Calculated properties

aluminium (Al), (0001)-oriented film, slab thickness of about 14 Å; DFT-HSE06; calculated band gap: 0.00 eV
intermetallic CuNi2Ag3Al2 in No. 25; DFT-HSE06; calculated band gap: 0.00 eV
Ba2HgSbBi in No. 36, (100) slab, film 4.9 angstroms in thickness; HISS; calculated band gap: 1.48 eV
KICl2 in P63/mmc, (11-20) surface, 10.0 Å film; DFT-PBEsol; calculated band gap: 2.08 eV
MnPt3Sb8 in R-3, (0001) surface, 7.4 Å film; DFT-r2SCAN (remark: not the ground state); calculated band gap: 0.00 eV
intermetallic Fe2Co3Pt5 in No. 123, (110) slab, film 3.8 angstroms in thickness; DFT-HSE06; calculated band gap: 0.00 eV
CaMnF6 in C2/m, (100) surface, 11.7 Å film; r²SCAN+rVV10; calculated band gap: 3.11 eV
intermetallic Ag2Au6Sn in No. 44; DFT-HSE06; calculated band gap: 0.00 eV
Ca6HfS8 (calcium hafnium sulfide) in No. 225; AK13; calculated band gap: 3.48 eV
AlGeO3 in No. 162, (10-10) slab, film 16.8 angstroms in thickness; DFT-HSE06; calculated band gap: 4.70 eV
TiIrGe (titanium iridium germanide) in No. 187; HSEsol; calculated band gap: 0.00 eV [measured: TiIrGe (Pnma): band gap 0 eV (a metal, no gap)]
intermetallic Ag3Cu2 in No. 123; DFT-HSE06; calculated band gap: 0.00 eV
SnPtO4 in Cmmm, (010) surface, 6.6 Å film; HISS+SOC; calculated band gap: 1.89 eV
ordered BaIrAl0.5In3.5 in No. 10; HISS; calculated band gap: 0.00 eV
HfNbPd, (100) film, about 8 Å thick (on the ordered crystal's own axes), with Ni for the outermost Pd; DFT-r2SCAN; calculated band gap: 0.00 eV
Mn2ZnC (manganese zinc carbide) in No. 166, (11-20) slab, film 5.6 angstroms in thickness; DFT-HSE06; calculated band gap: 0.00 eV
CaInO2Cl in No. 12, (100) slab, film 10.8 angstroms in thickness; DFT-HSE06; calculated band gap: 3.33 eV
Fe5AlSi4 (iron aluminum silicide) in No. 123, (101) slab, film 10.8 angstroms in thickness; DFT-r2SCAN; calculated band gap: 0.00 eV
full-Heusler TiCo2Si, (110) slab, film 4.0 angstroms in thickness; DFT-r2SCAN; calculated band gap: 0.00 eV
Ac2SeTeH2 in No. 164; CAM-B3LYP; calculated band gap: 5.98 eV
intermetallic Ta6OsRu in No. 123; DFT (LDA); calculated band gap: 0.00 eV
La6RhCo2 in P-31m; DFT-PBEsol; calculated band gap: 0.00 eV
SnSi8C in Cm, (010) surface, 3.7 Å film; DFT-HSE06; calculated band gap: 1.26 eV
Ca4H6BrCl in C2/m; GLLB-SC; calculated band gap: 3.91 eV
intermetallic Mn2FeCo in No. 160, (11-20) slab, film 6.1 angstroms in thickness; DFT-PBEsol (remark: doubtful); calculated band gap: 0.00 eV
LaZnPO in P4/nmm, (100) surface, 12.0 Å film; DFT-HSE06; calculated band gap: 1.92 eV [measured: bulk LaZnPO (P4/nmm): band gap 1.5 eV (approximate)]
Pb6S5Te in C2/m, (100) surface, 10.4 Å film; DFT-HSE06; calculated band gap: 1.33 eV
FeAuZn in P4/nmm; HSE12s; calculated band gap: 0.00 eV
Mg3YZn3 in P63/m, (0001) surface, 11.4 Å film; DFT-PBEsol; calculated band gap: 0.00 eV
intermetallic Li3TbBi2 in No. 164; DFT-HSE06; calculated band gap: 0.00 eV
La2OSe2 in No. 36; HISS; calculated band gap: 3.04 eV
ordered Ba0.5Sr0.5Hf0.5Zr0.5O3 in No. 216; DFT-PBEsol; calculated band gap: 3.40 eV